{"compound": "tetragonal Mn3Fe3GaGe", "space_group": "P4mm, No. 99", "system": "+2.25% isotropic strain within the (001) plane", "method": "PBE", "εzz (z normal to the (001) plane) [%]": -3.296}
{"compound": "cubic LiPt7", "space_group": "Fm-3m, No. 225", "system": "+0.8% axial strain in the [110] direction", "method": "PBE", "electronic DOS in a window of about ±0.2 eV centered on the Fermi energy [states/eV per atom]": 1.156, "E_strain [meV per atom]": 0.651, "uniaxial normal stress (compression negative) [GPa]": 1.730}
{"compound": "Ba2ZrPbO6", "space_group": "Fm-3m", "system": "+0.75% biaxial strain in the (111) plane", "method": "PET-OMat-S (machine-learned potential)", "mean atomic volume [Å³/atom]": 15.9}
{"compound": "cubic CsPbBr3", "space_group": "Pm-3m", "method": "r2SCAN", "harmonic average of the effective mass of holes over crystal directions [m_e]": 0.175, "experiment": "CsPbBr3 (Pnma): hole mass = 0.26 m_e (angle-resolved photoelectron spectroscopy)"}
{"compound": "W3MoGeSi7", "space_group": "Cm", "system": "+2.4% biaxial strain in the (001) plane, other dimensions held", "method": "r2SCAN", "electronic DOS in a window of about ±0.4 eV centered on the Fermi energy [states/eV per atom]": 0.131, "avg. in-plane stress (+ = tension) [GPa]": 12.35}
{"compound": "Cu2PbGeO4", "space_group": "P-3m1", "method": "r2SCAN", "electronic DOS in a window of about ±0.2 eV centered on the Fermi energy [states/eV per atom]": 0.375}
{"compound": "rhombohedral TiTa", "space_group": "R-3m, No. 166", "method": "PET-OMAD-S (machine-learned potential)", "structural energy difference relative to the P-6m2 form [meV per atom]": 21.81}
{"compound": "zirconium disulfide", "system": "sheet, ε_biax = -2% in plane", "method": "PBE", "ionization potential (IP) [eV]": 6.32}
{"compound": "zircon-type scandium phosphate", "method": "MACE-MPA-0 (machine-learned potential)", "enthalpy of formation [eV per atom]": -3.07}
{"compound": "rhombohedral Hf5Al2C3", "space_group": "R-3m, No. 166", "system": "fixed Ti5Al2C3 cell", "method": "PBE", "electronic DOS in a window of about ±0.2 eV centered on the Fermi energy [states/eV per atom]": 0.275}
{"compound": "rhombohedral TaSiC2", "space_group": "R3m, No. 160", "system": "-1.6% axial strain in the [1-100] direction", "method": "rVV10", "electronic DOS in a window of about ±0.2 eV centered on the Fermi energy [states/eV per atom]": 0.394, "average Fermi velocity [10⁵ m/s]": 3.599}
{"compound": "K4HgCS", "space_group": "R3m", "system": "-2% biaxial strain in the (0001) plane", "method": "PBEsol", "calculated minimum direct band gap [eV]": 0.421}
{"compound": "InGaAl2O6", "space_group": "Cm", "method": "PBE", "remark": "doubtful: it includes the strain energy of another functional's geometry", "enthalpy of formation [eV per atom]": -2.29}
{"compound": "hexagonal ordered Sn0.5Si0.5C", "space_group": "P63mc, No. 186", "system": "[1-100], [0001] shear strain component = +3%", "method": "LDA", "calculated minimum direct band gap [eV]": 2.121}
{"compound": "Th3Ge2", "space_group": "P4/mbm", "method": "PBEsol", "lowest optical-branch frequency at the BZ center (negative for an imaginary mode) [cm-1]": 63.39}
{"compound": "trigonal HfSSe", "space_group": "P3m1, No. 156", "method": "GW (G0W0 from LDA)", "calculated minimum direct band gap [eV]": 2.244}
{"compound": "tetragonal ordered Sn0.75Ge0.25O2", "space_group": "I-42m, No. 121", "system": "+1.2% isotropic strain within the (001) plane", "method": "PBEsol", "εzz (z normal to the (001) plane) [%]": -1.098}
{"compound": "orthorhombic KC", "space_group": "Immm, No. 71", "method": "B3LYP", "calculated band-gap energy [eV]": 4.96}
{"compound": "rhombohedral FeScO3", "space_group": "R32, No. 155", "system": "fixed FeGaO3 cell", "method": "AM05", "total magnetic moment per atom [Bohr magnetons per atom]": 0.00}
{"compound": "rhombohedral Cs2CdSe2O6", "space_group": "R-3m, No. 166", "system": "fixed Rb2CdSe2O6 cell", "method": "LDA", "ε(0)": 7.3}
{"compound": "hexagonal gallium selenide", "space_group": "P63/mmc, No. 194", "system": "+3% isotropic strain within the (11-20) plane", "method": "MS2", "electronic DOS in a window of about ±0.2 eV centered on the Fermi energy [states/eV per atom]": 0.308}
{"compound": "PtCoAl", "space_group": "P3m1", "method": "PET-OMat-S (machine-learned potential)", "mean atomic volume [Å³/atom]": 13.6}
{"compound": "rhombohedral ordered Ge1.5Si1.5N4", "space_group": "R-3m, No. 166", "method": "r2SCAN", "harmonic average of the effective mass of holes over crystal directions [m_e]": 0.804}
{"compound": "orthorhombic ScB7N8", "space_group": "Cmm2, No. 35", "method": "rev-vdW-DF2", "harmonic average of the effective mass of holes over crystal directions [m_e]": 2.012}
{"compound": "tetragonal dizirconium silicide", "space_group": "I4/mcm, No. 140", "method": "PBEsol", "a-axis lattice constant [Å]": 6.559, "c [Å]": 5.264, "mass per unit volume [g/cm³]": 6.174, "average nearest-neighbor distance ⟨dNN⟩ [Å]": 2.745, "shortest Zr–neighbor distance in the first coordination shell [Å]": 2.801, "first-shell Zr bond distance (max.) [Å]": 3.496, "experiment": "a = 6.604, c = 5.314 Å (powder, Debye-Scherrer X-ray diffraction), density = 5.96 g/cm³ (C16, calculated from X-ray cell)"}
{"compound": "monoclinic ordered Cd0.75Zn0.25Te0.5Se0.5", "space_group": "Pm, No. 6", "system": "-1.5% isotropic strain within the (001) plane", "method": "PBE+D4", "mean atomic volume [Å³/atom]": 29.8}
{"compound": "rhombohedral PbHgSe2", "space_group": "R3m, No. 160", "method": "PBE+D3", "remark": "without LO-TO splitting", "top zone-centre optical mode [cm-1]": 172}
{"compound": "MoPt", "space_group": "P-6m2", "system": "-2% biaxial strain in the (0001) plane", "method": "WC", "mean atomic volume [Å³/atom]": 14.7}
{"compound": "rhombohedral ordered InP0.2As0.8", "space_group": "R3m, No. 160", "method": "PBEsol", "mean atomic volume [Å³/atom]": 27.6}
{"compound": "ScGe2SbTe5", "space_group": "P3m1", "system": "-0.5% biaxial strain in the (0001) plane", "method": "rev-vdW-DF2", "a-axis lattice constant [Å]": 4.195, "c [Å]": 17.11, "mass per unit volume [g/cm³]": 6.050, "average nearest-neighbor distance ⟨dNN⟩ [Å]": 2.924, "shortest Ge–neighbor distance in the first coordination shell [Å]": 2.897, "first-shell Ge bond distance (max.) [Å]": 3.095}
{"compound": "tetragonal ZnSc2SiO6", "space_group": "I4/m, No. 87", "system": "P = 8 GPa", "method": "LDA", "me* [m_e]": 1.26}
{"compound": "rhombohedral Sc2TiBiO6", "space_group": "R3, No. 146", "method": "optB88-vdW", "max. atomic spin moment ms [μ_B]": 0.314}